DFT results

According to HSE06 hybrid DFT, elpasolite TbKCs$_{2}$Cl$_{6}$ has a net magnetization of 0.6 μ_B/atom.
According to r2SCAN meta-GGA, Co$_{5}$Fe in Cmmm, #65 has a net magnetization of 2.0 μ_B/atom.
According to HSE06 hybrid DFT, AlOsO$_{4}$ in P2$_{1}$/c, #14 (remark: doubtful: a missing or small moment may come from starting with too little spin, or none) has a net magnetization of 0.2 μ_B/atom.
At the MGGAC level, CrCa$_{2}$O$_{3}$I in P4/nmm, #129 shows a net magnetization of 0.4 μ_B/atom.
At the GGA-PBEsol level, EuSe$_{2}$ in P4/nmm, #129 shows a net magnetization of 2.1 μ_B/atom. In experiments on EuSe2 (tetragonal, I4/mcm), the saturation moment per atom is 2.333 μB (single crystal, in a saturating field, 2 K, isothermal magnetisation).
According to GGA-PBE, Bi$_{8}$Fe$_{3}$Y$_{4}$ in P$\bar{4}$m2, #115 has a net magnetization of 0.1 μ_B/atom.
At the HSE12 level, MnTiSb2 in P-3m1 (on the lattice of MnHfSb2) shows a net magnetization of 1.3 μ_B/atom.
According to HSE06 hybrid DFT, FeIr$_{3}$ in Cmcm, #63 (biaxially strained by -1% in the (001) plane) has a net magnetization of 0.0 μ_B/atom.
At the r2SCAN meta-GGA level, Ag$_{2}$Ni$_{7}$ in P$\bar{6}$2m, #189 (using the Ni$_{7}$Cu$_{2}$ cell parameters) shows a net magnetization of 0.5 μ_B/atom.
According to SCAN+rVV10, AmO2 in I41/amd has a net magnetization of 1.7 μ_B/atom.
According to revTPSS, CoRhCl6 in R-3 (at 12 GPa) has a net magnetization of 0.0 μ_B/atom.
At the HSE06 hybrid DFT level, delafossite MnCuO$_{2}$ in R$\bar{3}$m, #166 shows a net magnetization of 1.0 μ_B/atom.
According to r2SCAN meta-GGA, Ni$_{4}$CuCo$_{3}$ in Cm, #8 has a net magnetization of 1.1 μ_B/atom.
According to optB86b-vdW, Ce$_{2}$AsCl$_{2}$I in P4mm, #99 (+2% axial strain in the [001] direction) has a net magnetization of 0.3 μ_B/atom.
According to SOGGA, Ti3Cu4 in I4/mmm (+1.5% uniaxial strain along [110]) has a net magnetization of 0.0 μ_B/atom.
According to SCAN+rVV10, Mn$_{3}$Si$_{2}$ in R$\bar{3}$m, #166 has a net magnetization of 1.0 μ_B/atom.
According to DFT-LDA, corundum-type V$_{2}$O$_{3}$ in R$\bar{3}$c, #167 (biaxially strained by +0.5% in the (11$\bar{2}$0) plane) has a net magnetization of 0.4 μ_B/atom.
According to HSE06 hybrid DFT, Pd$_{2}$Co$_{7}$Y$_{3}$ in R$\bar{3}$m, #166 has a net magnetization of 1.0 μ_B/atom.
At the HSE06 hybrid DFT level, AlIrCo$_{3}$Ti$_{3}$ in C222$_{1}$, #20 shows a net magnetization of 0.4 μ_B/atom.
At the r2SCAN meta-GGA level, GdVO4 in I41/amd (+1.5% biaxial strain in the (100) plane) shows a net magnetization of 1.2 μ_B/atom.
At the GGA-PBEsol level, Nb4W2CoNi in R-3m (-1% biaxial strain in the (0001) plane) shows a net magnetization of 0.1 μ_B/atom.
According to GGA-PBEsol, Fe$_{5}$Co in Amm2, #38 (remark: doubtful) has a net magnetization of 0.1 μ_B/atom.
At the AM05 level, MoBaSe$_{3}$ in P6$_{3}$/mmc, #194 (external pressure of 4 GPa) shows a net magnetization of 0.3 μ_B/atom.
At the HSE06 hybrid DFT level, NiAlNa$_{2}$O$_{4}$ in P2/m, #10 (external pressure of 6 GPa) (remark: not the ground state) shows a net magnetization of 0.0 μ_B/atom.